Simulation summary

* InZrF7 (P21): HSE06 calculated minimum direct band gap 7.44 eV
* tantalum(V) oxide (Ta₂O₅) (No. 141): HSE06 calculated minimum direct band gap 4.31 eV; vs lab value: Ta2O5 (Amm2): band gap = 4.0 eV (powder, diffuse reflectance)
* BeCN₂ (No. 62): HSE06 calculated minimum direct band gap 2.88 eV
* delta-lanthanum metaborate: HSE06 calculated minimum direct band gap 6.93 eV